Zr₃CN₂ [I4/mmm] was studied in PBE, where its DOS within ~0.4 eV of EF equals 0.257 states/eV per atom. Within MS2, the (11-20) surface of Ga3PAsSb [P3m1] (8.1 Å film) (remark: doubtful: it includes the strain energy of another functional's geometry) is found to have a surface energy per unit area of 0.60 J m-2. A (100)-oriented surface of D0a NbNi₃ (slab thickness = 8.4 Å) was studied in PET-MAD-S 1.6 (machine-learned potential), where its surface energy per unit area equals 2.44 J m-2. InTe (indium monotelluride) [C2/m] was studied in r2SCAN+rVV10 (remark: doubtful: it includes the strain energy of another functional's geometry), where its heat of formation equals -0.40 eV atom⁻¹. Experiment gives InTe (I4/mcm) a formation enthalpy of -71.2 kJ/mol (298.15 K, direct synthesis in a calorimetric bomb).